Calculated properties

Within PBE0-1/3+SOC, orthorhombic HgZn4S3Se2 (space group Imm2, #44) is found to have a calculated largest eigenvalue gap in the neighborhood of the Fermi level of 3.187 eV and a calculated energy of the lowest unoccupied state relative to the highest occupied state of 3.187 eV.

A substitutional gallium impurity at the iron site (Ga_Fe) in triclinic Cs4FeO3 (space group P-1, #2) (substituted fraction x = 1/4) was studied in r²SCAN+rVV10, where its calculated largest eigenvalue gap in the neighborhood of the Fermi level equals 0.626 eV and its calculated energy of the lowest unoccupied state relative to the highest occupied state equals 0.626 eV.

A neutral Te vacancy (next to 1 Mg and 3 Zn) in MgZn3S2Te2 (space group Pm) (32-atom cell) was studied in rMS-RPBEl, where its calculated largest eigenvalue gap in the neighborhood of the Fermi level equals 1.679 eV and its calculated energy of the lowest unoccupied state relative to the highest occupied state equals 1.679 eV.

Within HSE06 hybrid DFT, Se substituting for Ge in rutile GeO2 (space group P42/mnm) (1 in 16) is found to have a calculated largest eigenvalue gap in the neighborhood of the Fermi level of 2.998 eV and a calculated energy of the lowest unoccupied state relative to the highest occupied state of 2.998 eV. When undoped GeO2 (rutile, P42/mnm) is measured, the band gap is 4.68 eV.

Within DD-r²SCANH+SOC, orthorhombic Ga3AlP2Sb2 (space group Pmm2, #25) is found to have a calculated largest eigenvalue gap in the neighborhood of the Fermi level of 0.810 eV and a calculated energy of the lowest unoccupied state relative to the highest occupied state of 0.810 eV.

Within HSE06 hybrid DFT, a substitutional fluorine impurity at the oxygen site (F_O) (2-fold site) in alpha-sodium metavanadate (substituted fraction x = 1/24) is found to have a calculated largest eigenvalue gap in the neighborhood of the Fermi level of 2.375 eV, a calculated energy of the lowest unoccupied state relative to the highest occupied state of 2.375 eV, a total magnetization of the cell of 1 Bohr magnetons and a largest atomic spin magnetic moment of 0.740 Bohr magnetons. In experiments on undoped NaVO3 (C2/c), the band gap is 3.1 eV (powder, 295 K, diffuse reflectance).

Na3InP2O8 (space group C2/m) was studied in HSE06 hybrid DFT, where its calculated largest eigenvalue gap in the neighborhood of the Fermi level equals 5.373 eV and its calculated energy of the lowest unoccupied state relative to the highest occupied state equals 5.373 eV.

Within r²SCAN+D3(BJ), a substitutional antimony impurity at the magnesium site (Sb_Mg) (site 2 of 2) in orthorhombic magnesium orthovanadate (Mg3V2O8) (space group Cmce, #64) (substituted fraction x = 1/6) is found to have a calculated largest eigenvalue gap in the neighborhood of the Fermi level of 1.563 eV and a calculated energy of the lowest unoccupied state relative to the highest occupied state of 0.000 eV. In experiments on undoped Mg3V2O8 (Cmce), the optical gap is 3.85 eV (fundamental absorption boundary, optical absorption).

A neutral gallium vacancy (V_Ga) (5-fold site) in monoclinic YSc5Ga2N8 (space group Cm, #8) (48-atom host supercell) was studied in DFT-LDA, where its calculated largest eigenvalue gap in the neighborhood of the Fermi level equals 0.684 eV and its calculated energy of the lowest unoccupied state relative to the highest occupied state equals 0.000 eV.

A neutral sulfur-on-selenium antisite defect (S_Se) in tetragonal Pb7S5Se2 (space group I4/mmm, #139) (28-atom host supercell) was studied in DD-RSH-CAM, where its calculated largest eigenvalue gap in the neighborhood of the Fermi level equals 0.599 eV and its calculated energy of the lowest unoccupied state relative to the highest occupied state equals 0.599 eV.

The neutral oxygen self-interstitial (O_i) in monoclinic BaH2O7Br2 (space group C2/c, #15) (24-atom host supercell) was studied in HSE06 hybrid DFT (remark: doubtful), where its calculated largest eigenvalue gap in the neighborhood of the Fermi level equals 5.867 eV and its calculated energy of the lowest unoccupied state relative to the highest occupied state equals 5.867 eV.

Within HSE06 hybrid DFT, a substitutional tellurium impurity at the sulfur site (Te_S) (3-fold site) in tetragonal aluminium sulfide (Al2S3) (space group I41md, #109) (substituted fraction x = 1/24) is found to have a calculated largest eigenvalue gap in the neighborhood of the Fermi level of 3.638 eV and a calculated energy of the lowest unoccupied state relative to the highest occupied state of 3.638 eV. Experimentally, undoped Al2S3 (P61) has a band gap of 4.1 eV.

A substitutional yttrium impurity at the lutetium site (Y_Lu) in cubic LiLuNiSn (space group F-43m, #216) (substituted fraction x = 1/8) was studied in DFT (PBEsol), where its calculated largest eigenvalue gap in the neighborhood of the Fermi level equals 0.440 eV and its calculated energy of the lowest unoccupied state relative to the highest occupied state equals 0.440 eV.

A substitutional bismuth impurity at the germanium site (Bi_Ge) (4-fold site) in orthorhombic Sn2Ge3SiN8 (space group Imm2, #44) (substituted fraction x = 1/6) was studied in HSE06 hybrid DFT, where its calculated largest eigenvalue gap in the neighborhood of the Fermi level equals 0.273 eV and its calculated energy of the lowest unoccupied state relative to the highest occupied state equals 0.000 eV.

Within HSE06 hybrid DFT, a neutral silicon-on-germanium antisite defect (Si_Ge) in tetragonal GeSi2 (space group I41/amd, #141) (30-atom host supercell) is found to have a calculated largest eigenvalue gap in the neighborhood of the Fermi level of 1.058 eV and a calculated energy of the lowest unoccupied state relative to the highest occupied state of 1.058 eV.

rhombohedral SrBi2S4 (space group R-3m, #166) was studied in DFT-LDA, where its calculated largest eigenvalue gap in the neighborhood of the Fermi level equals 0.958 eV and its calculated energy of the lowest unoccupied state relative to the highest occupied state equals 0.958 eV.